{"compound": "NaTl-type CdLi", "space_group": "Fd-3m", "method": "PET-OMat-S (machine-learned potential)", "remark": "without LO-TO splitting", "highest phonon wavenumber at q = 0 (without LO–TO splitting) [1/cm]": 305}
{"compound": "zinc-blende GaSb", "space_group": "F-43m", "system": "on the lattice of AlSb", "method": "DFT-LDA", "remark": "without LO-TO splitting", "highest phonon wavenumber at q = 0 (without LO–TO splitting) [1/cm]": 220, "measured": "unstrained GaSb (zinc blende, F-43m): highest zone-centre phonon = 225.6 cm⁻¹ (Raman scattering)"}
{"compound": "Ti2SnBa3O9", "space_group": "P4/mmm", "method": "rigid-ion Morse (force field)", "remark": "without LO-TO splitting", "highest phonon wavenumber at q = 0 (without LO–TO splitting) [1/cm]": 705}
{"compound": "ZrSe2 (zirconium diselenide)", "system": "nanosheet", "method": "DFT (PBEsol)", "remark": "without LO-TO splitting", "highest phonon wavenumber at q = 0 (without LO–TO splitting) [1/cm]": 257}
{"compound": "2H-silicon carbide", "system": "+1.5% isotropic strain within the (0001) plane", "method": "PET-OMat-S (machine-learned potential)", "remark": "without LO-TO splitting", "highest phonon wavenumber at q = 0 (without LO–TO splitting) [1/cm]": 792, "measured": "unstrained SiC (3C (zinc blende), F-43m): highest zone-centre phonon = 797.5 cm⁻¹ (292 K, FTIR reflectance)"}
{"compound": "Sr2TiSnO6", "space_group": "I4/m", "method": "r2SCAN+rVV10", "remark": "without LO-TO splitting", "highest phonon wavenumber at q = 0 (without LO–TO splitting) [1/cm]": 815}
{"compound": "hcp indium", "method": "r2SCAN meta-GGA", "remark": "without LO-TO splitting", "highest phonon wavenumber at q = 0 (without LO–TO splitting) [1/cm]": 115}
{"compound": "CuAgCo2", "space_group": "P2/m", "method": "EAM (force field)", "remark": "without LO-TO splitting", "highest phonon wavenumber at q = 0 (without LO–TO splitting) [1/cm]": 269}
{"compound": "Hg4SeTe3", "space_group": "P-4m2", "method": "DFT (PBEsol)", "remark": "without LO-TO splitting", "highest phonon wavenumber at q = 0 (without LO–TO splitting) [1/cm]": 148}
{"compound": "Al3Ga2N2As3", "space_group": "R3m", "method": "PET-MAD-S 1.6 (machine-learned potential)", "remark": "without LO-TO splitting", "highest phonon wavenumber at q = 0 (without LO–TO splitting) [1/cm]": 715}
{"compound": "SnI2", "system": "sheet", "method": "DFT (PBE)", "remark": "without LO-TO splitting", "highest phonon wavenumber at q = 0 (without LO–TO splitting) [1/cm]": 140}
{"compound": "NbGaBi", "space_group": "Cc", "method": "PET-OMat-S (machine-learned potential)", "remark": "without LO-TO splitting", "highest phonon wavenumber at q = 0 (without LO–TO splitting) [1/cm]": 234}
{"compound": "Zr2SrCaO6", "space_group": "P4/mmm", "method": "MACE-MPA-0+D3(BJ) (machine-learned potential)", "remark": "without LO-TO splitting", "highest phonon wavenumber at q = 0 (without LO–TO splitting) [1/cm]": 819}
{"compound": "CuLiB2Si2", "space_group": "P-3m1", "method": "DFT (PBE)", "remark": "without LO-TO splitting", "highest phonon wavenumber at q = 0 (without LO–TO splitting) [1/cm]": 809}
{"compound": "Hg2BiBr", "space_group": "R-3m", "method": "DFT (PBE)", "remark": "without LO-TO splitting", "highest phonon wavenumber at q = 0 (without LO–TO splitting) [1/cm]": 74}
{"compound": "Pb2TeS", "space_group": "R-3m", "method": "DFT (PBE)", "remark": "without LO-TO splitting", "highest phonon wavenumber at q = 0 (without LO–TO splitting) [1/cm]": 158}